Computed values

r2SCAN+U gives monoclinic Fe4 Li5 Mo1 O10 (C2/m) a theoretical bandgap of 1.10 eV.
r2SCAN gives CoNi14In7 (Cm) a density ρ of 9.18 g/cm^3, a formation energy with respect to competing phases of 70 meV per atom, a cohesive energy of 4.01 eV atom⁻¹ and a density of states at the Fermi level of 0.76 per eV per atom.
r2SCAN predicts that tetragonal Bi3 Ca2 K3 Mn1 (P4/nmm) has a magnetization M of 0.00 Bohr magnetons per atom.
a test of r2SCAN+U's magnetic order (no splitting calculated) gives orthorhombic Ca2 Ni5 O8 (Immm) a HSE06-calculated average altermagnetic (AM) splitting of opposite-spin bands of 0.000 eV.
When MnCrO4 (Cmcm) is measured, the volume is 12.84 Å³/atom (298 K, diffraction). r2SCAN+U gives MnCrO4 (Cmmm) an average volume per atom of 9.4 A^3/atom.
r2SCAN gives tetragonal C1 Fe1 Y1 (I4/mmm) an E_form of -0.16 eV atom⁻¹.
Experiment gives NbSe2 (P63/mmc) a density of 6480 kg/m³, or 6.48 g/cm³. optB86b-vdW predicts that 2H-NbSe2 has a density ρ of 6.45 g/cm^3 and a density of states at the Fermi level of 0.947 per eV per atom.
HSE06 predicts that RbTlBr3 (P4/mmm) has a theoretical lowest direct bandgap of 3.02 eV.
PBE predicts that tetragonal B2 N3 Nd3 Ni2 (I4/mmm) has an average volume per atom of 13.5 A^3/atom.
r2SCAN predicts that orthorhombic Cu1 F4 K1 (Cmc21) has a largest site-resolved magnetic moment of 1.11 μB, a magnetisation μ0M of 0.00 T and a min(E_non-FM) − EFM of -182 meV per magnetic atom.
PBE gives Zr2Fe3Co (R-3m) a magnetization M of 0.00 Bohr magnetons per atom.
r2SCAN gives orthorhombic Au1 K1 Te2 (Pmmm) an average volume per atom of 36.8 A^3/atom.
r2SCAN gives hexagonal Fe3 Si2 Y1 (P6/mmm) an E_form of -0.46 eV atom⁻¹.
r2SCAN+U gives monoclinic I1 Na2 Ni1 O6 (P21/c) an average volume per atom of 11.1 A^3/atom.
r2SCAN+U+rVV10 gives Hg3MnO2F6 (R-3m) an average volume per atom of 13.8 A^3/atom.
r2SCAN+rVV10 gives monoclinic Al1 Ca1 O5 Os1 (C2/c) an average volume per atom of 11.9 A^3/atom.